Calculated properties

In the lab, Nb3Sb (Pm-3n) shows a volume of 18.19 Å³/atom (diffraction).
Task: estimate the DFT (LDA) result for Nb3Sb (space group Pm-3n).
Answer: volume 17.8 Å³ per atom